First-principles data

Within DFT-r2SCAN, Na₂BeGeO₄ (P2₁/c) is found to have an electron Fröhlich coupling constant of 2.25, a stabilisation energy of the electron polaron of 153 meV, an electron effective mass including polaronic renormalisation of 0.69 mₑ and an effective LO phonon energy ħω_LO of 66 meV.
Within r²SCAN+rVV10, KAmSe₄ (P4/nbm) (calculated at 300 K) is found to have a median mean free path (MFP) of heat-conducting phonons of 18 nm, a median phonon group velocity (heat-carrying modes) of 1.7 km s⁻¹ and a median τ_ph (heat carriers) of 10 ps.
Hole transport in CaSnN₂ (R3̄m) was studied in HSE06+SOC, where its absolute Seebeck coefficient S(T = 900 K) at doping level N = 1e+18 cm⁻³ equals 822 μV/K, its absolute Seebeck coefficient S(T = 900 K) at doping level N = 1e+19 cm⁻³ equals 624 μV/K, its absolute Seebeck coefficient S(T = 900 K) at doping level N = 1e+20 cm⁻³ equals 426 μV/K and its absolute Seebeck coefficient S(T = 900 K) at doping level N = 1e+21 cm⁻³ equals 234 μV/K.
KCu2(SO4)2(OH)2 (C2/m) was studied in DFT-r2SCAN, where its high-frequency edge of the phonon DOS equals 3636 cm-1, its highest long-wavelength LO phonon frequency ω_LO equals 3636 cm-1, its first moment of the normalized phonon density of states equals 603 cm-1, its Debye temperature from the first moment of the phonon density of states equals 1156 K, its maximum phonon gap width Δω_max equals 2366 cm-1 and its zero-point energy equals 112.1 meV/atom.
Within r²SCAN+SOC, Sn2Sb2Te5 (P-3m1) (remark: The undoped crystal's own electrons and holes change the coefficient by 10 μV/K or more up to 10¹⁹ per cm³ at 300 K, up to 10²⁰ at 600 K and up to 10²⁰ at 900 K, and the second set's often at heavier doping and lower temperature too. Those values hang on the overlap, and on giving electrons and holes the same relaxation time. r2SCAN can close a real gap. HSE06 gives these bands no gap) is found to have an intrinsic a-axis conductivity normalised by the relaxation time τ at room temperature of 9.2 ×10¹⁸ per Ω m s, an intrinsic a-axis conductivity normalised by the relaxation time τ at 600 K of 18 ×10¹⁸ per Ω m s and an intrinsic a-axis conductivity normalised by the relaxation time τ at 900 K of 27 ×10¹⁸ per Ω m s.
Within DFT-r2SCAN, BaUSi₂O₈ (Cmcm) (remark: has imaginary modes; without LO-TO splitting) is found to have an ω_max(Γ) of 1208 cm-1.
Within r²SCAN+rVV10, Ba₃Si₂As₄ (C2/c) (calculated at 600 K) is found to have a phonon thermal conductivity along the a axis of 0.78 W/(m K), a κ_L,b of 0.68 W/(m K) and a lattice thermal conductivity along the c axis of 0.69 W/(m K).
Hole transport in ScVO₄ (scandium vanadate) (Cmcm) was studied in r²SCAN+SOC, where its absolute Seebeck coefficient S(T = 900 K) at doping level N = 1e+18 cm⁻³ equals 817 μV/K, its absolute Seebeck coefficient S(T = 900 K) at doping level N = 1e+19 cm⁻³ equals 619 μV/K, its absolute Seebeck coefficient S(T = 900 K) at doping level N = 1e+20 cm⁻³ equals 420 μV/K and its absolute Seebeck coefficient S(T = 900 K) at doping level N = 1e+21 cm⁻³ equals 222 μV/K.
α-terbium(III) sulfide was studied in DFT-r2SCAN, where its high-frequency edge of the phonon DOS equals 342 cm-1, its first moment of the normalized phonon density of states equals 188 cm-1, its Debye temperature from the first moment of the phonon density of states equals 360 K, its maximum phonon gap width Δω_max equals 7 cm-1, its zero-point energy equals 34.9 meV/atom and its gravimetric heat capacity at constant volume (298 K) equals 0.278 J g⁻¹ K⁻¹.
Within DFT-r2SCAN, BaGe₆N₈ (Imm2) is found to have a hole Fröhlich parameter α_h of 3.00, a polaron binding energy E_p (holes) of 147 meV, an effective mass of the hole polaron of 3.5 mₑ and an effective LO phonon energy ħω_LO of 47 meV.
LaAlTe₃ (C2/m) (calculated at 300 K) was studied in r²SCAN+rVV10, where its phonon thermal conductivity along the a axis equals 1.5 W/(m K), its κ_L,b equals 1.5 W/(m K) and its lattice thermal conductivity along the c axis equals 1.7 W/(m K).
Within r²SCAN+U, AgCoPdO₄ (Imma) (calculated at 600 K) is found to have a phonon frequency below which 50% of the heat is carried of 78 cm-1 and a phonon frequency below which 90% of the heat is carried of 318 cm-1.
Within r²SCAN+U, perovskite erbium manganite is found to have a root mean square displacement (RMSD) of O along the crystallographic a axis at 298 K of 0.076 Å, a r.m.s. amplitude of vibration of oxygen parallel to the b axis at 298 K of 0.076 Å and a √⟨u_c²⟩ of O at 298 K of 0.073 Å.
Within r²SCAN+rVV10, MnGe₂Te₄ (R3̄m) is found to have a mean onsite force constant of the manganese atoms of 99 N/m, a mean onsite force constant of the germanium atoms of 79 N/m and a mean onsite force constant of the tellurium atoms of 83 N/m.
Within r²SCAN+rVV10, ordered Mg₀.₅Cd₀.₅Te (Pmc2₁) is found to have a mean vibrational wavenumber of the Mg sublattice of 228 cm-1, a mean vibrational wavenumber of the Cd sublattice of 94 cm-1 and a mean vibrational wavenumber of the Te sublattice of 100 cm-1.
CaMnSe₂ (R3̄m) (calculated at 600 K) was studied in DFT-r2SCAN, where its 50% quantile of the κ_L-weighted phonon frequency distribution for a 100 nm grain size equals 80 cm-1 and its 90% quantile of the κ_L-weighted phonon frequency distribution for a 100 nm grain size equals 152 cm-1.
GaSiAsSe (P3m1) was studied in DFT-HSE06, where its high-frequency dielectric constant equals 7.94, its refr. index equals 2.82, its Δn equals 0.499, its electronic zero-frequency reflectivity R(0) equals 0.227 and its electronic polarizability equals 15.9 Å³ per formula unit.
Within DFT-r2SCAN, CuAu2F8 (P21/c) is found to have a gravimetric heat capacity at constant volume (298 K) of 0.376 J g⁻¹ K⁻¹.
GeNb₂O₆ (R3) was studied in DFT-r2SCAN, where its powder d_eff equals 3.89 pm/V, its d_max for E(2ω) ∥ E(ω) equals 5.91 pm/V and its Miller δ equals 0.052 pm/V.
CoTa₂O₆ (cobalt tantalate) (P4₂/mnm) was studied in DFT-HSE06, where its high-frequency dielectric constant equals 4.81, its refr. index equals 2.19, its Δn equals 0.080, its electronic zero-frequency reflectivity R(0) equals 0.140 and its electronic polarizability equals 13.8 Å³ per formula unit.
Ni₃Si (trinickel silicide) (Pm3̄m) was studied in DFT-r2SCAN (remark: without LO-TO splitting), where its ω_max(Γ) equals 338 cm-1.
Mg₂SiO₄ (magnesium orthosilicate) (Cmc2₁) was studied in DFT-r2SCAN, where its NN Si–O separation equals 1.71 Å and its NN Mg–O separation equals 2.00 Å.
BaMg2V2O8 (R-3) (at 600 K) was studied in DFT-r2SCAN, where its phonon thermal conductivity equals 2.0 W/(m K), its isotope-pure lattice thermal conductivity (LTC) equals 2.0 W/(m K), its phonon thermal conductivity κ_ph in grains of size 100 nm equals 1.9 W/(m K), its thermal diffusivity α (lattice only) equals 0.69 mm²/s, its volumetric heat capacity at constant volume equals 2.94 MJ/(m³ K) and its heat-capacity-weighted anharmonic linewidth (% of frequency) equals 4.7.
PtN₂ (platinum pernitride) (Pa3̄) was studied in DFT-r2SCAN (remark: without LO-TO splitting), where its ω_max(Γ) equals 903 cm-1. In the lab, it shows a highest zone-centre phonon of 891 cm⁻¹ (Raman).